DFT results

r2SCAN meta-GGA predicts that rhombohedral CdLaPS [No. 166] has a volume of 25 Å³/atom.
GGA-PBEsol predicts that Sr4In2Zn6Sn3Ge5 [Fmm2] (-1.5% biaxial strain in the (001) plane) has a volume of 22 Å³/atom.
HSE06 hybrid DFT predicts that zinc-blende cadmium sulphide [No. 216] has a volume of 25 Å³/atom. Experiment gives it a volume of 24.81 Å³/atom (diffraction).
MS-B86bl predicts that tetragonal Ag3RhSc4 [No. 123] has a volume of 19 Å³/atom.
r²SCAN+D4 predicts that triclinic C16H8N2 [No. 2] (1 GPa) has a volume of 10 Å³/atom. Experiment gives C16H8N2 (P-1) at ambient pressure a volume of 10.40 Å³/atom (293 K, diffraction).
GGA-PBEsol predicts that rhombohedral InNi2PtSc4 [No. 166] has a volume of 17 Å³/atom.
r²SCAN+D3(BJ) predicts that Ge2SnSSe5 [Cm] has a volume of 24 Å³/atom.
DFT-LDA gives trigonal diiron silicide [No. 164] (-1% (0001) biaxial strain) a volume of 10 Å³/atom.
HSE06+D3 gives monoclinic Ga4Te2SeS [No. 6] a volume of 27 Å³/atom.
GGA-PBEsol gives rhombohedral WTa2B6 [No. 166] (uniaxially strained by -1% along [11-20]) a volume of 9 Å³/atom.
GGA-PBEsol gives tetragonal CuAu2Sb [No. 123] a volume of 18 Å³/atom.
vdW-DF3-opt1 gives trigonal Sc2CI2 [No. 164] (-1.5% (0001) biaxial strain) a volume of 22 Å³/atom.